Q: What does PBEsol give for rock salt gallium telluride?
A: The mean density of states in a window of roughly ±0.2 eV centred on EF is 0.386 states/eV per atom and the Fermi velocity averaged over the Fermi surface is 11.79 10⁵ m/s.

Q: What does MACE-MPA-0 (machine-learned potential) give for triclinic Co₂NiIr₂Al₅ (No. 2) (P-1 ordered phase)?
A: The V/N is 13 Å^3/atom.

As measured, Na2Mo2O7 (orthorhombic, Cmce) has a density of 3.53 g/cm³.
Q: What does PBEsol give for triclinic Na₂Mo₂O₇ (sodium dimolybdate) (No. 2)?
A: The density ρ is 3.681 g/cc, the nearest-neighbor distance averaged over all atoms is 1.866 Å, the a is 6.117 Å, the b-axis length is 7.565 Å and the Na-site bond distance averaged over the first neighbor shell is 2.337 Å.

Q: What does revTPSS give for rhombohedral B₇P₃As₂Sb₂ (No. 160) (remark: doubtful: it includes the strain energy of another functional's geometry)?
A: The E_f is 0.1 eV/atom.

Q: What does PBEsol give for tetragonal FeCo₁₅Ni₄ (No. 123) (under 5 GPa pressure)?
A: The V/N is 10 Å^3/atom.

Task: estimate the HSE06 result for tetragonal Y₂Ni₄AlGe₃ (No. 115) (+1.5% uniaxial strain parallel to [100]).
Answer: V/N 16 Å^3/atom

Q: What does MACE-MPA-0 (machine-learned potential) give for monoclinic Pt₂IrNiSi₄ (No. 6) (remark: without LO-TO splitting)?
A: The highest Γ-point phonon frequency is 415 cm⁻¹.

Q: What does r2SCAN give for orthorhombic Ag₂HgGeSe₄ (No. 31)?
A: The V/N is 27 Å^3/atom.

Experiment gives unstrained SnO2 (P42/mnm) a volume of 11.91 Å³/atom (diffraction).
Q: What does SevenNet-l3i5 (machine-learned potential) give for alpha-PbO2-type tin dioxide (-2.4% uniaxial strain parallel to [001])?
A: The V/N is 12 Å^3/atom.

Task: estimate the vdW-DF-cx result for trigonal Cd₃Mg₃SSe₅ (No. 156).
Answer: E_f -1.0 eV/atom

Q: What does r2SCAN+SOC give for monoclinic AuPb₄P₂ (No. 12) (remark: doubtful: it includes the strain energy of another functional's geometry)?
A: The E_f is 0.1 eV/atom.

Q: What does vdW-DF-cx give for rhombohedral HgAlSbSe (No. 160)?
A: The second-order elastic constant C44 is 18.94 GPa, the Poisson's ratio (Hill) is 0.326, the longitudinal wave speed cL in a polycrystal is 3.625 km s⁻¹, the shear sound speed (polycrystalline) is 1.843 km s⁻¹ and the θD from elastic constants is 198.9 K.